DFT results

compound, symmetry, case, observed, theory, remark, result
WC-type tantalum(IV) carbide, #187, -, -, PET-MAD-S 1.6 (machine-learned potential), without LO-TO splitting, highest zone-center phonon frequency 431 cm⁻¹
YScInN3, C2/m, -, -, PET-MAD-S 1.6 (machine-learned potential), -, volume 12.9 Å³ per atom
O3-NaVS2, #166, -, -, DFT-PBE, not the ground state, net magnetic moment 0.50 μB per atom
hexagonal titanium(IV) oxide (TiO2), #180, -, "TiO2 (anatase, I41/amd): electron mass 1 m_e (single crystal)", DFT-PBEsol, -, mean electron effective mass 1.15 electron masses
rhombohedral La4Zr3O12, #148, "+1% biaxial strain in the (0001) plane, other dimensions held", -, SCAN, -, calculated smallest direct gap 4.322 eV
monoclinic PtPd2NiSi4, #6, +3% uniaxial strain along [010], -, DFT-PBEsol, -, volume 14.1 Å³ per atom
monoclinic SnPtS4, #10, -, -, SevenNet-l3i5 (machine-learned potential), doubtful: it includes the strain energy of another functional's geometry, formation energy -0.33 eV per atom
stannite Cu2HgSnSe4, #121, +3% uniaxial strain along [001], unstrained Cu2HgSnSe4 (I-42m): volume 24.25 Å³/atom (diffraction), DFT-r2SCAN, -, volume 24.9 Å³ per atom
tetragonal Y2ScGaN4, #139, -, -, DFT-PBE, -, lowest optical phonon at the zone centre (negative if imaginary) -216.7 cm⁻¹
rhombohedral Hf3TiN4, #166, +0.8% biaxial strain in the (10-10) plane, -, PW91, -, density of states within about 0.2 eV of the Fermi level 0.333 states/eV per atom
Ga2AlBN4, Cm, -, -, DFT-PBEsol, without LO-TO splitting, highest zone-center phonon frequency 814 cm⁻¹
scheelite-type potassium tetraoxotechnetate(VII), -, at 12 GPa, -, DFT-r2SCAN, without LO-TO splitting, highest zone-center phonon frequency 985 cm⁻¹
hexagonal BaSrMn2O6, #187, spins alternating (0001) planes, -, DFT-PBE, -, largest spin moment on one atom 2.480 μB; energy relative to the ferromagnetic start -232.8 meV per Mn atom
CuInSe2, P-4m2, "+3% uniaxial strain along [001], other dimensions held", -, PET-OMat-S (machine-learned potential), -, lowest optical phonon at the zone centre (negative if imaginary) 53.21 cm⁻¹
MgZn2S3, P3m1, -, -, TPSS, -, calculated smallest direct gap 2.447 eV
matlockite-type SrFCl, P4/nmm, -, -, DFT (LDA), -, calculated band gap 5.94 eV
rhombohedral V2Mo2O11, #166, -0.5% uniaxial strain along [0001], -, PBE0, -, calculated smallest direct gap 2.444 eV
trigonal elemental selenium, #154, +6.75% shear strain between [1-100] and [0001], "unstrained Se (trigonal, P3121): hole mass 1.4 m_e (density-of-states)", DFT (LDA), doubtful: the gap is so narrow that the bands may be inverted, hole mass (harmonic mean over directions) 0.168 m_e
tetragonal aurous bromide (AuBr), #138, -2% uniaxial strain along [100], "unstrained AuBr (P42/ncm): a = 4.296, c = 12.146 Å (diffraction); unstrained AuBr (phase not stated): density 7.9 g/cm³", PBE+D3(BJ), -, lattice constant c 12.41 Å; density 8.455 g/cm³; mean distance to the nearest neighbour 2.487 Å; shortest distance from Br to its first shell of neighbours 2.487 Å; longest distance from Br to its first shell of neighbours 2.487 Å; mean transverse strain 0.834 %
tetra-auricupride (AuCu), -, "+1% biaxial strain in the (001) plane, other dimensions held", -, DFT (LDA), -, lowest optical phonon at the zone centre (negative if imaginary) 142.2 cm⁻¹
orthorhombic LaGaTe2H2, #25, on the lattice of YGaTe2H2, -, DFT-PBE, -, density of states within about 0.2 eV of the Fermi level 0.200 states/eV per atom
hexagonal Ti4CdSnC2, #187, -1.2% biaxial strain in the (0001) plane, -, DFT-PBE, -, density of states within about 0.2 eV of the Fermi level 0.394 states/eV per atom
beta-gallium sesquioxide, #12, +1.5% uniaxial strain along [100], "Ga2O3 (C2/m): a = 4.982, c = 13.433 Å (298 K, on the paper's own axes); unstrained Ga2O3 (beta, C2/m): density 5.88 g/cm³", DFT-PBEsol, -, lattice constant a 12.47 Å; lattice constant b 3.037 Å; lattice constant c 5.785 Å; density 5.851 g/cm³; mean distance to the nearest neighbour 1.869 Å; shortest distance from Ga to its first shell of neighbours 1.840 Å
orthorhombic LiAgGeO3, #25, -, -, DFT-r2SCAN, doubtful: it includes the strain energy of another functional's geometry, formation energy -1.43 eV per atom
rhombohedral Ag2TaNbO6, #148, -, -, DFT-PBEsol, -, mean electron effective mass 0.44 electron masses
rock-salt germanium(II) selenide, -, -, -, DFT-PBEsol, -, longitudinal speed of sound in a polycrystal 4.760 km/s; transverse speed of sound in a polycrystal 2.907 km/s; elastic Debye temperature 343.7 K
In2GaN3, I-4m2, -, -, MACE-MPA-0 (machine-learned potential), -, formation energy -0.11 eV per atom
tetragonal Ba2CaTi3O9, #123, -, -, DFT (LDA), -, calculated smallest direct gap 1.914 eV
8H-ZnS, P63mc, at 2 GPa, "ZnS (8H, P63mc) at ambient pressure: band gap 3.83 eV", HSE06@PBE, -, calculated smallest direct gap 3.551 eV
tetragonal Pb3SnHf2O9, #123, -, -, DFT-PBEsol, -, volume 13.8 Å³ per atom
monoclinic W2Re2S3Te5, #6, -, -, r2SCAN+rVV10, -, density of states within about 0.4 eV of the Fermi level 0.366 states/eV per atom
alpha-AgSbS2, C2/c, -, -, DFT-r2SCAN, -, hole mass (harmonic mean over directions) 1.123 m_e